Computed values

MgAl2O4 spinel [Fd-3m] was studied in MS2, where its calculated least direct gap equals 5.80 eV.
trirutile ZnTa2O6 was studied in r²SCAN, where its electronic permittivity equals 5.07.
CsCl-type TiOs was studied in BEEF-vdW, with its ensemble's spread, where its energy of formation equals -0.7 eV per atom.
Within SCAN, chalcopyrite CuGaS2 [I-42d] is found to have a volume of 18 Å³ per atom. Measurements on it find a volume of 18.75 Å³/atom (diffraction).
Within r2SCAN+D4, Ca3Fe2Si3O12 [Ia-3d] is found to have a volume of 11 Å³ per atom. As measured, it has a volume of 10.96 Å³/atom (diffraction).
ω-WB2 was studied in GGA-PBEsol, where its volume equals 9 Å³ per atom. Experiment gives it a volume of 8.91 Å³/atom (diffraction).
vacancy-ordered double perovskite Cs2TeBr6 [Fm-3m] was studied in optB88-vdW, where its calculated band gap equals 1.9 eV. Experimentally, it has an optical gap of 2.68 eV (powder, UV-visible absorption).
IrAs3 [Im-3] was studied in BLYP, where its elastic constant C33 equals 216 GPa, its elastic constant C44 equals 72.8 GPa and its elastic constant C66 equals 72.8 GPa.